DFT-PBEsol predicts that NiSnSb₂ (P3m1, trigonal) has a formation energy per atom of 0.12 eV per atom.
DFT-r2SCAN gives KInS2 (C2) a volume of 35.0 Å³ per atom. When KInS2 (C2/c) is measured, the volume is 27.91 Å³/atom (diffraction).
DFT-PBEsol predicts that Ti₂Cu₅Ni₅ (Pmma, orthorhombic) (2 + 2 superlattice) has a θD from the mean sound velocity of 445.6 K.
DFT (LDA) gives Sc₄Co₃Ga (P4/mmm, tetragonal) (remark: doubtful: it includes the strain energy of another functional's geometry) a formation energy per atom of -0.49 eV per atom.
AM05 predicts that Ti₆ZnSn (P4/mmm, tetragonal) (1 + 1 superlattice) has a DOS within ~0.4 eV of EF of 1.297 states/eV per atom.
DFT-r2SCAN predicts that Ba₄Sr₆PdPt (Pmmn, orthorhombic) (2 + 2 superlattice) has an average distance from Pt to its 6 nearest neighbors of 3.017 angstrom.
vdW-DF-C09 gives ordered Si₀.₅Ge₀.₅SeS (P1, triclinic) (1 + 1 superlattice) (remark: doubtful: it includes the strain energy of another functional's geometry) a formation energy per atom of -0.45 eV per atom.
DFT-PBEsol predicts that Ca4AgAuN2 (C2/m) (2 + 2 superlattice) has a formation energy per atom of -0.76 eV per atom.